DFT results

Within PBEsol, FePb2TaO6 (space group Pmma, No. 51) (remark: not the ground state) is found to have a largest local spin magnetic moment μ_spin of 3.574 Bohr magnetons and an energy per atom referenced to the C2/m atomic arrangement of 14.26 meV per atom. Experiment gives FePb2TaO6 (alloy, R3m) an ordered moment of 3.08 μB (for Fe, 10 K, neutron powder diffraction).
Within PBE, SnOS (space group P213) is found to have an average volume per atom of 16.8 Å³ per atom.
ScBi2FeO6 (space group R3, No. 146) (-1.5% [0001] uniaxial strain) was studied in PBEsol (remark: not the ground state), where its largest local spin magnetic moment μ_spin equals 3.682 Bohr magnetons, its strain-induced change in total energy equals 1.087 meV per atom and its uniaxial stress σ (positive in tension) equals -1.777 GPa.
Within r2SCAN, beta-Y2Si2O7 (space group C2/m) (-3% biaxial strain in the (100) plane) is found to have a distance from oxygen to the furthest atom in its first coordination sphere of 1.642 Å and a strain perpendicular to the (100) plane of 2.466 %.
β-GaSe (space group P63/mmc, No. 194) ((0001) biaxial strain, ε = +0.8%) was studied in r2SCAN+D3(BJ), where its average volume per atom equals 24.8 Å³ per atom. Measurements on unstrained GaSe (P63/mmc) find a volume of 24.24 Å³/atom (diffraction).
Sn5Ge3O8 (space group Imm2, No. 44) ((001) biaxial strain, ε = +1.5%) was studied in r2SCAN+rVV10, where its average volume per atom equals 16.2 Å³ per atom.
Within PBE, Ba2HfTiSe6 (space group P-3m1, No. 164) (+3% [0001] uniaxial strain) is found to have a theoretical bandgap energy of 0.00 eV.
Pb2ZrTiO6 (space group P4mm, No. 99) (+1.6% strain along [100], no Poisson relaxation) was studied in PBEsol, where its strain-induced change in total energy equals 2.310 meV per atom and its uniaxial stress σ (positive in tension) equals 3.813 GPa.
Al3InB2N6 (space group P1, No. 1) was studied in PBEsol, where its formation energy per atom equals -1.04 eV per atom.
Sn3Ge5 (space group P-43m, No. 215) was studied in PBEsol, where its formation energy per atom equals 0.04 eV per atom.
Within r2SCAN, MgTe (space group F-43m, No. 216) is found to have a compression modulus of 37 GPa.
Within HSE06, NaCuSe (space group P4/nmm, No. 129) is found to have a theoretical direct gap Eg,dir of 1.263 eV.
Within PBEsol, ScAlP2 (space group P3m1, No. 156) is found to have an elastic-constant Debye temperature TD of 293.6 K.
α-Si3N4 (space group P31c) was studied in r2SCAN (remark: doubtful: it includes the strain energy of another functional's geometry), where its formation energy per atom equals -1.33 eV per atom. Measurements on it find a formation enthalpy of -828.9 kJ/mol, or -1.227 eV/atom (α).
CdZnSn2O6 (space group R3, No. 146) (R3-ordered, unlike-pair fraction 50%) was studied in PBEsol, where its formation energy per atom equals -1.48 eV per atom.
Within PBE, RuPd2NiSi8 (space group Cm) is found to have an average volume per atom of 15.2 Å³ per atom.